First-principles data

| Formula | Symmetry | Case | Method | Remark | Result | measured |
|---|---|---|---|---|---|---|
| BaMg2Ag4Zn | R-3m | - | PBEsol | - | volume 21.9 A^3/atom | - |
| Ga7As6Sb | I-4m2 | neutral As vacancy (site 3 of 3), 28-atom cell, from the pure elements | PET-OMat-S (machine-learned potential) | - | ΔE_f 2.63 eV | - |
| Sr6AlInO2 | No. 225 | - | HSE06 | doubtful: the cells may be in different spin or electronic states, so their differences needn't come from the stated change | average DOS within approximately ±0.4 eV of the Fermi level 0.543 states/eV per atom | - |
| TaMnB4 | No. 191 | neutral B-on-Mn antisite, supercell of 48 atoms | TM | - | average DOS within approximately ±0.4 eV of the Fermi level 0.296 states/eV per atom; spin polarisation of the electronic states near the Fermi level -8.11 %; max. atomic spin moment m_s 2.479 μB | - |
| SrInP | No. 129 | - | PBEsol | - | average DOS within approximately ±0.2 eV of the Fermi level 0.266 states/eV per atom | - |
| CoRh2Pd12 | No. 12 | - | HISS | doubtful: the cells may be in different spin or electronic states, so their differences needn't come from the stated change | average DOS within approximately ±0.4 eV of the Fermi level 0.442 states/eV per atom | - |
| MgPb2S2Se | No. 156 | - | HSE06 | - | calculated E_g^dir 1.234 eV | - |
| potassium tetraiodoaurate(III) | No. 14 | (001) surface, film 20.3 angstroms in thickness | PBEsol | - | IP 5.47 eV | - |
| Ru2Co2NiAl5 | - | (11-20) film, about 8 Å thick (on the ordered crystal's own axes), with Si for the outermost Al | HISS | - | average DOS within approximately ±0.2 eV of the Fermi level 0.196 states/eV per atom; spin polarisation of the electronic states near the Fermi level 20.15 % | - |
| ScCuGa | No. 62 | - | PBEsol | - | average DOS within approximately ±0.4 eV of the Fermi level 0.586 states/eV per atom | - |
| Ti4Nb3N7 | No. 12 | neutral C in an interstitial position, supercell of 42 atoms | PBEsol | - | average DOS within approximately ±0.4 eV of the Fermi level 0.379 states/eV per atom | - |
| Mo3WReS9Te | No. 8 | - | r²SCAN | - | net magnetic moment μ 0.04 μ_B/atom | - |
| Ga4BP4Sb | - | slab model of the (11-20) surface, with a thickness of about 8 Å, orientation given in the ordered crystal's own axes | r²SCAN | - | electron affinity 4.34 eV | - |
| Hf4RhAu | No. 123 | neutral Hf vacancy (12-fold site), supercell of 24 atoms | r²SCAN | - | average DOS within approximately ±0.4 eV of the Fermi level 0.784 states/eV per atom | - |
| NbNiAl2 | I-4m2 | (100) surface, 5.7 Å film | r²SCAN | - | E_vac − E_F 4.27 eV | - |
| TaFeRhZn | F-43m | W substituting for Ta, 1 in 8 | PBEsol | - | ΔE_sub 1.27 eV | - |
| WAlO4 | No. 12 | Mg incorporated on the W sublattice, 16.7% Mg doping | r2SCAN+D3(BJ) | - | calculated widest DOS gap near the Fermi level E_F 1.509 eV; calculated occupied-unoccupied gap 1.509 eV | - |
| WMo2S5Te | No. 156 | neutral W-on-Te antisite, supercell of 36 atoms | r²SCAN | - | cell spin magnetic moment 1.999 μB; max. atomic spin moment m_s 1.232 μB | - |
| (110)-oriented Rh5CuAl4 surface | No. 123 | film 6.3 angstroms in thickness | HSE06 | - | calculated band gap E_g 0.00 eV | - |
| InGa2Al5N8 | No. 25 | neutral N vacancy (site 3 of 6), relative to the pure elements, supercell of 32 atoms | TM | doubtful: it includes the strain energy of another functional's geometry | ΔE_f 4.18 eV | - |
| Cs2GeSe4 | No. 2 | neutral Ge vacancy, supercell of 28 atoms | r²SCAN | - | average outward relaxation of the first-neighbor shell around the defect -0.600 angstrom; greatest distance moved by any host atom 2.040 angstrom | - |
| (100)-oriented Cs2SnBr4I2 surface | No. 139 | film 15.9 angstroms in thickness | HSE06 | - | calculated E_g^dir 2.121 eV | Cs2SnBr4I2 (alloy, Fm-3m): optical gap = 1.63 eV (film, UV-vis-NIR absorption edge) |
| SrCuTaS4 | P21/m | (100) surface, 11.1 Å film | r²SCAN | - | IP 5.29 eV | - |
| CdHg5S3Se3 | Cm | - | TM | doubtful: it includes the strain energy of another functional's geometry | ΔH_f -0.18 eV atom⁻¹ | - |